Computed values

PBEsol+U predicts that FeAsI in Pmn2_1, #31 (remark: doubtful) has an average electron effective mass of 1.37 m0.

r2SCAN meta-GGA gives MgTa11Si8 in P4/m, #83 (remark: doubtful: it includes the strain energy of another functional's geometry) a ΔH_f of -0.56 eV atom⁻¹.

PBE0 predicts that CuAu-I ordered InGaAs2 in P-4m2 has a theoretical bandgap of 1.15 eV. In the lab, Ga0.5In0.5As (alloy, F-43m) shows a band gap of 0.72 eV (polycrystal, 300 K, direct, n = 5e16 to 2.5e18 cm-3, photoconductivity).

DFT-LDA predicts that TiMn3O6 in R3 has an average electron effective mass of 3.72 m0.

r2SCAN meta-GGA predicts that a 2D sheet of HfSe2 has an electron affinity (EA) of 4.95 eV.

PET-OMat-S (machine-learned potential) predicts that YAlO3 in R-3, #148 has an atomic volume of 11.5 Å^3/atom. In experiments on YAlO3 (P63/mmc), the volume is 12.34 Å³/atom (diffraction).

PBE+D3(BJ) predicts that GaSbSTe2 in R3m, #160 has a crystal density of 6.043 g/cm3, a mean distance to the closest neighbouring atom of 2.767 Å, a length of lattice vector a of 4.059 Å, a c lattice constant of 27.66 Å and an average nearest-neighbor distance at the 6-coordinate Ga site of 2.856 Å.

DFT-LDA predicts that ordered PbZr0.5Ti0.5O3 in Pmm2, #25 (-2.4% biaxial strain in the (010) plane) has a hole conductivity effective mass (directional harmonic mean) of 0.443 m0, a strain energy per atom of 11.79 meV/atom and an average in-plane stress (σ_xx + σ_yy)/2 (tensile > 0) of -6.341 GPa.

DFT-LDA gives GaBPSb in P3m1, #156 a hole conductivity effective mass (directional harmonic mean) of 0.244 m0, a Hill-averaged shear modulus G_H of 68.45 GPa, a Hill-averaged Young's modulus of 166.1 GPa, an elastic stiffness c11 of 202.1 GPa and an elastic stiffness c12 of 52.13 GPa.

DFT (PBE) gives As2CoNiO6 in P4mm a magnetization M of 0.14 Bohr magnetons per atom.

DFT (PBE) gives KNaGeAs2 in Ima2, #46 (-1% biaxial strain in the (001) plane) a distance from As to its farthest first-shell neighbor of 2.486 Å and a strain perpendicular to the (001) plane of 0.797 %.

r2SCAN meta-GGA gives ordered Ge0.75Si0.25O2 in C2, #5 (+1.6% biaxial strain in the (010) plane) an average electron effective mass of 0.52 m0.

MACE-MPA-0 (machine-learned potential) predicts that ZrMoN2 in P-3m1, #164 has an elastic stiffness c44 of 124.0 GPa, a ν (Hill average) of 0.323, a polycrystalline longitudinal sound velocity of 7.329 km/s, a polycrystalline transverse sound velocity of 3.748 km/s and a Debye temperature derived from elastic moduli of 555.4 K.

PET-OMat-S (machine-learned potential) predicts that CaMnSSe in R3m, #160 (remark: not the ground state; without LO-TO splitting) has a top zone-centre optical mode of 237 cm-1.

PET-OMat-S (machine-learned potential) gives SrCo2As2 in I4/mmm an atomic volume of 18.3 Å^3/atom.

DFT (PBE) predicts that rhombohedral GeTe (-2% biaxial strain in the (0001) plane) (remark: without LO-TO splitting) has a top zone-centre optical mode of 156 cm-1. When unstrained GeTe (rhombohedral, R3m) is measured, the highest zone-centre phonon is 122 cm⁻¹ (A1 mode, Raman).